## PuLi3As2 [P-3m1, trigonal]
DFT-r2SCAN results
μ_0M: 0.53 T
spin polarization at E_F: 100 %

## InBa2Ge3 [Cm, monoclinic]
DFT-r2SCAN results
worst-axis ρ_0λ: 34.1 ×10⁻¹⁶ Ω m²

## Cu2CdGeTe2S2 [Fmm2]
DFT-r2SCAN results
energy spacing of the two uppermost valence bands: 0.15 eV

## CsCl-type InPd
DFT-r2SCAN results
nearest-neighbour Pd–In distance: 2.83 angstrom

## YP2 [P21/c, monoclinic]
DFT-r2SCAN results
Drude plasma frequency: 0.56 eV
Fermi velocity v_F (rms): 2.81 ×10⁵ m/s
ρ_0λ product: 455 ×10⁻¹⁶ Ω m²
minimum plasma frequency: 0.31 eV
max. plasma freq.: 0.67 eV
product of resistivity and electron mean free path along the most favourable axis: 333 ×10⁻¹⁶ Ω m²

## Bi2InK3 [Ibam, orthorhombic]
r2SCAN+rVV10 shifted to the HSE06 gap results
theoretical absorption onset energy minus bandgap: 0.07 eV
energy at which direct absorption first reaches 10 per micrometre: 1.39 eV
direct optical absorption coefficient α at λ = 589 nm: 28 per μm
ideal solar cell efficiency η (thickness L = 0.5 μm, direct absorption): 23.0 %

## ScCuCaTeS2 [Cmcm, orthorhombic]
DFT-r2SCAN results
theoretical bandgap energy: 0.34 eV

## tetragonal Fe3B [I-4]
DFT-r2SCAN results
magnetic moment at the B site: -0.22 μ_B

## SnZn2Ir4Hf [P4/mmm, tetragonal]
DFT-r2SCAN results
Sn 5s PDOS per atom integrated over occupied states: 1.3
occupied Sn 5s band centre relative to E_F: -9.30 eV
Sn 5p PDOS per atom integrated over occupied states: 2.9
occupied Sn 5p band centre relative to E_F: -5.06 eV

## AuZrHf [I4mm, tetragonal]
DFT-r2SCAN results
worst-axis ρ_0λ: 27.2 ×10⁻¹⁶ Ω m²

## HfNp3K3S8 [R-3m, rhombohedral]
r2SCAN+rVV10 shifted to the HSE06 gap results
refractive index in the long-wavelength limit: 2.52
high-frequency dielectric constant: 6.33
589 nm refractive index: 2.84
optical birefringence (λ → ∞): 0.580
optical birefringence at 589 nm: 0.925
energy at which direct absorption first reaches 1 per micrometre: 1.12 eV

## CrOBr [Pmmn, orthorhombic]
r2SCAN+U+rVV10 results
volume: 17.4 Å³/atom
experiment: volume 17.40 Å³/atom (diffraction)

## ZrRuPtZn [F-43m]
DFT-r2SCAN results
Zr 4d partial density of states at the Fermi level per eV per Zr atom: 0.11
Ru 4d partial density of states at the Fermi level per eV per Ru atom: 0.14
Pt 5d partial density of states at the Fermi level per eV per Pt atom: 0.058
Zn 3d partial density of states at the Fermi level per eV per Zn atom: 0.002

## SnZnIrNi [F-43m, cubic]
DFT-r2SCAN results
magnetization M: 0.04 μ_B/atom

## Cu4Rh2Sr [I4/mmm, tetragonal]
DFT-r2SCAN results
V_zz(Cu): -4.59 ×10²¹ V/m²
electric field gradient asymmetry η at the copper nucleus: 0.82
modulus of the copper nuclear quadrupole coupling e²Qq/h: 24.4 MHz
maximum copper nuclear quadrupole resonance (NQR) frequency: 13.5 MHz

## IrFe2Ba3O9 [P63mc, hexagonal]
r2SCAN+U results
ΔE_hull: 0.0 meV atom⁻¹
theoretical density: 7.03 g/cm^3
formation energy per atom including spin-orbit coupling: -2.209 eV per atom